DFT results

Within PET-OMat-S (machine-learned potential), a neutral N vacancy in Ba2AuN2 [P-1] (30-atom cell, from the pure elements) is found to have an E_f of 1.2 eV.
Within r2SCAN+D3(BJ), a two-dimensional structure of HfZr2NbS8 [C2/m, no. 12] (2 layers thick) is found to have an avg. NN distance r_NN of 2.516 Å, an out-of-plane distance between the outermost atoms of 8.821 Å and a mean spacing of neighbouring layers of 5.868 Å.
A (0001)-oriented surface of Pt2AuAg3 [P-3m1, no. 164] (7.1 Å thick) was studied in r2SCAN, where its avg. NN distance r_NN equals 2.821 Å, its z_max − z_min of the slab's atomic positions equals 4.765 Å and its shortest interatomic distance d_min equals 2.821 Å.
Within r2SCAN, a (100)-oriented surface of TiGeO4 [I-4m2, no. 119] (3.7 Å thick) is found to have an ionization energy of 8.5 eV.
Within HSE06, a (110)-oriented surface of Mg2Sc3Cu [P4/mmm, no. 123] (6.9 Å thick) (remark: doubtful) is found to have a DOS near E_F (about ±0.2 eV) of 0.658 states/eV per atom.
Sc6IrO12 [R-3, no. 148] was studied in r2SCAN+D3(BJ), where its largest on-site spin moment equals 1.366 μB.
A Ta dopant on a Nb site (TaNb) in NbMoRuC [P-6m2, no. 187] (substituted fraction x = 1/8) was studied in r2SCAN+SOC, where its DOS near E_F (about ±0.4 eV) equals 0.588 states/eV per atom.
Within LDA, a Cd dopant on an In site (CdIn) in BaMgPt2In [I-4m2, no. 119] (substituted fraction x = 1/5) is found to have a DOS near E_F (about ±0.4 eV) of 0.456 states/eV per atom.
Within SevenNet-0 (machine-learned potential), a Cu dopant on a Ga site (CuGa) in 2H-GaP (substituted fraction x = 1/18) is found to have an energy of substitution of 1.5 eV.
Sc4SnSe2S [Imma, no. 74] was studied in r2SCAN, where its DOS near E_F (about ±0.4 eV) equals 0.444 states/eV per atom and its mixing enthalpy with respect to Cmmm Sc4SnSe3 and Cmmm Sc4SnS3 equals 18.71 meV/atom.
Within PET-MAD-S 1.6 (machine-learned potential), neutral Cu on the Ge site (CuGe) in Au8CuGe2 [C2/m, no. 12] (33-site supercell, all Δμ = 0 relative to the elemental phases) is found to have an E_f of -0.2 eV.
Within HISS, TbB12 [Fm-3m, no. 225] (remark: doubtful: the run may have ended in a false, metastable or unconverged electronic or spin state) is found to have a DOS near E_F (about ±0.4 eV) of 0.189 states/eV per atom and a largest on-site spin moment of 6.339 μB.
Within r2SCAN+rVV10, Ni3B [I-4, no. 82] is found to have a cell volume per atom of 9 A^3/atom. Measurements on Ni3B (Pnma) find a volume of 9.48 Å³/atom (293 K, diffraction).
A (110)-oriented surface of MoPd8 [I4/mmm, no. 139] (11.6 Å thick) was studied in PBEsol, where its surface energy equals 1.8 J/m2.
Cd3ZnS3Te [P1, no. 1] was studied in WC, where its calculated largest spacing between adjacent energy levels near the Fermi level equals 0.443 eV and its calculated HOMO-LUMO energy gap ΔE_HL equals 0.443 eV.
Within PBEsol, the (11-20) surface of MnNi3Ga2 [P-3m1] (8.1 Å film) is found to have a work function of 4.8 eV.